- fcc Ca [Fm-3m]: r2SCAN0 cell parameter a 5.620 Å [measured: a = 5.582 Å (293 K)]
- vacancy-ordered double perovskite cesium hexabromostannate(IV): vdW-DF3-opt2 cell parameter a 10.756 Å [measured: a = 10.79 Å (J1_1 (K2PtCl6 type), diffraction)]
- hcp thulium: BLYP cell parameter a 3.595 Å, lattice parameter c 5.562 Å [measured: a = 3.538, c = 5.555 Å]
- BaLa2ZnO5 [I4/mcm, #140]: HSE06+D3 cell parameter a 6.811 Å, lattice parameter c 11.460 Å [measured: a = 6.909, c = 11.591 Å (diffraction)]
- Ni2NbAl [Fm-3m, #225]: r2SCAN+rVV10 cell parameter a 5.934 Å [measured: a = 5.969 Å (experimental value quoted from Waki et al.)]
- δ′-LiAl3 [Pm-3m]: SCAN cell parameter a 3.992 Å [measured: a = 4.01 Å (δ' (L12))]
- Cs3Cu2I5 [Pnma, #62]: HSE06+D3 cell parameter a 9.942 Å, b 11.411 Å, lattice parameter c 14.043 Å [measured: a = 10.147, b = 11.675, c = 14.386 Å (diffraction, on the paper's own axes)]
- pyrite-type ruthenium(IV) sulfide: vdW-DF2 cell parameter a 5.846 Å [measured: a = 5.59 Å (pyrite)]
- YCu2 [Imma, #74]: RPBE cell parameter a 4.327 Å, b 6.963 Å, lattice parameter c 7.464 Å [measured: a = 4.308, b = 6.891, c = 7.303 Å (diffraction, on the paper's own axes)]
- ErPt2 Laves phase: r2SCAN+D4 cell parameter a 7.580 Å [measured: a = 7.575 Å (diffraction)]
- ZrPt [Cmcm, #63]: LAK cell parameter a 3.470 Å, b 10.509 Å, lattice parameter c 4.343 Å
- Heusler Ni2NbGa: OFR2 cell parameter a 5.923 Å [measured: a = 5.956 Å (experimental value quoted from Waki et al.)]
- Li3Al2 [R-3m]: r2SCAN+D3 cell parameter a 4.409 Å, lattice parameter c 13.961 Å [measured: a = 4.508, c = 14.259 Å]
- GdPd [Cmcm, #63]: BEEF-vdW cell parameter a 3.816 Å, b 10.879 Å, lattice parameter c 4.602 Å [measured: a = 3.736, b = 10.55, c = 4.548 Å (diffraction, on the paper's own axes)]
- 1T-germanium(II) iodide: r2SCAN+rVV10 cell parameter a 4.223 Å, lattice parameter c 6.895 Å [measured: a = 4.245 Å (CdI2 type)]
- 2H-zinc monosulfide: DFT-PBE cell parameter a 3.845 Å, lattice parameter c 6.304 Å [measured: a = 3.82, c = 6.26 Å (wurtzite 2H, synthetic)]